DFT results

Compound & Space group & System & Theory & Remark & Result & measured \\
\hline
rhombohedral B3Al4NAs6 & R3m & - & PET-OMAD-S+D3(BJ) (machine-learned potential) & - & cell volume per atom 16.5 Å^3/atom & - \\
rhombohedral ordered Ge2.5Si0.5N4 & R-3m & under biaxial strain of -3% in the (0001) plane & HSE06@PBE & - & calculated band-gap energy 3.29 eV & - \\
trigonal Al6NP3Sb2 & P3m1 & at 4.5 GPa & SCAN & - & near-Fermi-level density of states (DOS, window half-width ≈ 0.4 eV) 0.093 states/eV per atom & - \\
2H-Ge & - & under biaxial strain of +3.6% in the (0001) plane & PBEsol & - & cell parameter a 4.151 angstrom; length of lattice vector c 6.537 angstrom; density ρ 4.946 g/cm3; mean nearest-neighbour (NN) spacing 2.486 angstrom; shortest Ge–neighbor distance in the first coordination shell 2.486 angstrom; maximum first-shell Ge–neighbour separation r_max 2.521 angstrom & Ge (P63/mmc): a = 3.986, c = 6.577 Å (nanostructure, synchrotron X-ray diffraction); unstrained Ge (fcc, Fd-3m): density 5.32 g/cm³ (293 K) \\
InGa3Al2N6 & Pm & +2% uniaxial strain along [010] & SevenNet-l3i5 (machine-learned potential) & - & E_strained − E_unstrained 3.407 meV atom⁻¹; σ (uniaxial, tension positive) 4.449 GPa & - \\
orthorhombic Pt2TaSi & Pmc21 & - & PET-OMAD-S (machine-learned potential) & - & GH 68.75 GPa; modulus of elasticity (Hill average) 185.2 GPa & - \\
orthorhombic Ni6Al2BiSb & Pmm2 & in the Ni6In2BiSb lattice & SCAN & - & near-Fermi-level density of states (DOS, window half-width ≈ 0.2 eV) 0.596 states/eV per atom & - \\
tetragonal BaIrAgIn2 & I4mm & - & LAK & doubtful: it includes the strain energy of another functional's geometry & formation energy -0.24 eV atom⁻¹ & - \\
orthorhombic SrTiO3 & Imma & under biaxial strain of -2.4% in the (001) plane, other dimensions fixed & PBE & - & E_strained − E_unstrained 19.10 meV atom⁻¹; ⟨σ∥⟩ (tension positive) -10.57 GPa & - \\
hexagonal LaRh3B2 & P6/mmm & - & PBEsol & - & near-Fermi-level density of states (DOS, window half-width ≈ 0.2 eV) 0.546 states/eV per atom & - \\
Hf6S10TeSe & - & two-dimensional crystal, in-plane εxx = εyy = +3% & PBE & doubtful & E_strained − E_unstrained 17.84 meV atom⁻¹ & - \\
cubic Mg4TiSnO8 & F-43m & applied [110]–[001] shear of +3% & GLLB-SC & - & calculated band-gap energy 5.62 eV & - \\
CdSn5S6 & Pm & +0.75% biaxial strain in the (010) plane & LDA & - & directionally averaged hole effective mass (harmonic mean) 0.358 m₀ & - \\
orthorhombic Mg5ZnO6 & Cmmm & under biaxial strain of -0.5% in the (001) plane & LDA & - & cell volume per atom 9.2 Å^3/atom & - \\
AuGaTe2 & P3m1 & - & TPSS & - & calculated band-gap energy 0.00 eV & - \\
tetragonal ordered Mg0.5Zn0.5O & P-4m2 & under biaxial strain of -1.2% in the (001) plane & PBE & - & average electron effective mass 0.26 m₀ & - \\
orthorhombic InSbS4 & Cmmm & - & PBEsol & - & maximum first-shell S–neighbour separation r_max 2.714 angstrom & - \\
orthorhombic ordered Zr0.25Ti0.75O2 & C222 & under biaxial strain of +1.5% in the (010) plane & PBE & - & cell parameter a 5.525 angstrom; lattice parameter b 9.827 angstrom; length of lattice vector c 5.533 angstrom; density ρ 4.011 g/cm3; mean nearest-neighbour (NN) spacing 1.975 angstrom; shortest Zr–neighbor distance in the first coordination shell 2.080 angstrom & - \\
Al6Se5S & Cm & - & PET-OMat-S+D3(BJ) (machine-learned potential) & - & cell volume per atom 24.0 Å^3/atom & - \\
rhombohedral LiHgAs3O6 & R3 & - & PBEsol & - & average electron effective mass 0.84 m₀ & - \\
tetragonal ordered Hf0.5Zr0.5S2 & P-4m2 & in the HfTiS4 lattice & PBE & - & calculated lowest direct band-gap energy E_dir 0.747 eV & - \\
GaSnTe2 & P4/mmm & - & LAK & - & cell volume per atom 31.5 Å^3/atom & - \\
tetragonal ordered GaAs0.2Sb0.8 & I-4 & - & PBEsol & - & formation energy -0.15 eV atom⁻¹ & - \\
Heusler TiNi2Al & - & - & PBE & - & formation energy -0.62 eV atom⁻¹ & - \\